Simulation summary

copper iron diselenide (CuFeSe₂) (space group P-42m), +3% biaxial strain in the (001) plane
functional: DFT-PBEsol
strain along the (001) plane normal: -2.395 %

TiAlO₃ (space group P6₃/mmc)
functional: SCAN
remark: doubtful: it includes the strain energy of another functional's geometry
E_form: -3.0 eV atom⁻¹

WPdGe (space group P-62m)
functional: SevenNet-0 (machine-learned potential)
E_form: 0.0 eV atom⁻¹

Cu₂CdSnO₄ (space group C2/m), +2% biaxial strain in the (001) plane
functional: PBEsol+U
V/N: 14 Å3/atom

W₄CoAg (space group R-3m)
functional: DFT (LDA)
computed band-gap energy: 0.0 eV

LuNbSe₆, two-dimensional (2D) nanosheet
functional: DFT-PBEsol
remark: doubtful
work function: 5.5 eV

LaYMn2O6 (space group P-3m1)
functional: DFT-HSE06
net magnetization: 0.8 μ_B/atom

2H-elemental silver
functional: DFT-PBE
DOS within ~0.2 eV of EF: 0.288 states/eV per atom
mean Fermi velocity ⟨vF⟩: 12.96 10⁵ m/s

GaAl₂As₃ (space group P3m1)
functional: GW (G0W0@PBE)
computed band-gap energy: 1.4 eV

CdI2-type hafnium(IV) selenide, +3% biaxial strain in the (0001) plane, other dimensions held
functional: HSEsol
computed lowest direct bandgap: 1.961 eV
experiment: unstrained HfSe2 (1T, P-3m1): smallest direct gap 2.02 eV (reflectivity)

InGaBi2 (space group P3m1)
functional: DFT-PBEsol
wavenumber of the lowest-lying optical phonon at the Brillouin zone centre (negative if imaginary): 21.34 cm-1

MnSb₂F₁₂, two-dimensional (2D) nanosheet, +0.75% uniaxial strain in its plane, at right angles to a shortest lattice vector
functional: DFT-r2SCAN
net magnetization: 0.3 μ_B/atom

ZrOSe (space group P-4m2), on the lattice of ZrOS
functional: DFT-PBEsol
average electron effective mass: 0.40 m0

elemental selenium (Se) (space group P3₁21), at 4.5 GPa
functional: PET-OMAD-S (machine-learned potential)
enthalpy relative to the C2/m phase: -47.60 meV per atom

Pb₂ZrGeO₆ (space group I4mm), Amm2 order with 100% unlike pairs
functional: LAK
remark: doubtful: it includes the strain energy of another functional's geometry
E_form: -2.3 eV atom⁻¹

2H-tungsten(IV) selenide (space group P6₃/mmc), at 1.5 GPa
functional: DFT (LDA)
computed band-gap energy: 0.7 eV
experiment: WSe2 (2H, P63/mmc) at ambient pressure: band gap 1.2 eV (bulk, indirect)

spinel trisilicon tetranitride
functional: PET-OMat-S (machine-learned potential)
V/N: 8 Å3/atom
experiment: Si3N4 (P63/m): volume 10.40 Å³/atom (295 K, diffraction)

VCuO4 (space group Imma), +1% uniaxial strain along [001]
functional: DFT-r2SCAN
lattice constant a: 5.609 Å
cell length b: 6.130 Å
c lattice constant: 7.611 Å
crystallographic density Dx: 4.530 g cm⁻³
mean distance to the closest neighbouring atom: 1.756 Å
shortest V–X distance (X in the first shell): 1.673 Å

InScAlN₃ (space group P2₁)
functional: DFT-PBEsol
crystallographic density Dx: 4.814 g cm⁻³
mean distance to the closest neighbouring atom: 1.971 Å
lattice constant a: 5.873 Å
cell length b: 5.273 Å
c lattice constant: 5.875 Å
lattice parameter β (conventional cell): 119.8 °

AuFeP (space group P-62m)
functional: DFT (LDA)
DOS within ~0.2 eV of EF: 0.910 states/eV per atom
spin polarization around the Fermi energy: -40.05 %
maximum spin magnetic moment on a single atom: 2.504 μB

GeSiN₂O (space group Cm), -3.6% biaxial strain in the (001) plane, other dimensions held
functional: AM05
strain energy per atom: 32.77 meV per atom
mean in-plane stress (negative in compression): -11.47 GPa

NbNiSi (space group P4222)
functional: SevenNet-0 (machine-learned potential)
G_VRH: 26.73 GPa
Young's modulus (Voigt–Reuss–Hill average): 76.60 GPa
max. Γ phonon freq. (computed cell): 341.1 cm-1
total-energy difference E − E(ordered F-43m): 229.0 meV per atom
isotropic Poisson ratio (VRH): 0.433
longitudinal sound velocity vl (polycrystalline): 5.945 km/s

Cu₃Fe₂CoO₆ (space group C2/m)
functional: DFT-r2SCAN
maximum spin magnetic moment on a single atom: 4.010 μB

D023 ZrAl3 (space group I4/mmm)
functional: PET-OMat-S (machine-learned potential)
G_VRH: 76.05 GPa
Young's modulus (Voigt–Reuss–Hill average): 182.2 GPa
c11: 191.6 GPa
c12: 55.22 GPa
c13: 56.00 GPa
c33: 186.8 GPa
experiment: Young's modulus 200 GPa (295 K, Berkovich nanoindentation), C11 208.8 GPa (295 K), C12 70.5 GPa (295 K), C13 49.1 GPa (295 K), C33 208.3 GPa (295 K)

Co2Ni5Al7 (space group P2/m), +2.4% biaxial strain in the (010) plane
functional: DFT (LDA)
V/N: 12 Å3/atom

In₅GaSb₆ (space group C2/m)
functional: DFT-r2SCAN
shortest Sb–X distance (X in the first shell): 2.881 Å
longest Sb bond length in the first coordination shell: 3.098 Å

In₂AlAs₃ (space group I-4m2), -3% uniaxial strain along [110]
functional: MACE-MPA-0 (machine-learned potential)
strain energy per atom: 2.721 meV per atom
uniaxial stress (+ tensile, − compressive): -0.987 GPa

CuTlF₄ (space group R-3m)
functional: SevenNet-l3i5 (machine-learned potential)
c44: 28.90 GPa
isotropic Poisson ratio (VRH): 0.414
longitudinal sound velocity vl (polycrystalline): 3.428 km/s
isotropic aggregate VS: 1.313 km/s
θD from the mean sound velocity: 184.3 K

Ba2SrTi3O9 (space group P3m1)
functional: MACE-MPA-0 (machine-learned potential)
wavenumber of the lowest-lying optical phonon at the Brillouin zone centre (negative if imaginary): 92.72 cm-1

CdCl2 (space group R-3m)
functional: PBE+D3(BJ)
crystallographic density Dx: 4.057 g cm⁻³
mean distance to the closest neighbouring atom: 2.655 Å
lattice constant a: 3.858 Å
average nearest-neighbor distance at the 6-coordinate Cd site: 2.655 Å
experiment: density 4.05 g/cm³ (298 K), a = 3.854 Å (CdCl2 type)

LiSr3IrO6 (space group R-3c), -0.5% biaxial strain in the (0001) plane
functional: CHGNet 0.3.0 (machine-learned potential)
V/N: 14 Å3/atom

ordered W₀.₅Mo₀.₅SSe (space group P3m1), -1.5% biaxial strain in the (0001) plane
functional: PBE+D3(BJ)
remark: without LO-TO splitting
ω_max(Γ): 443 cm-1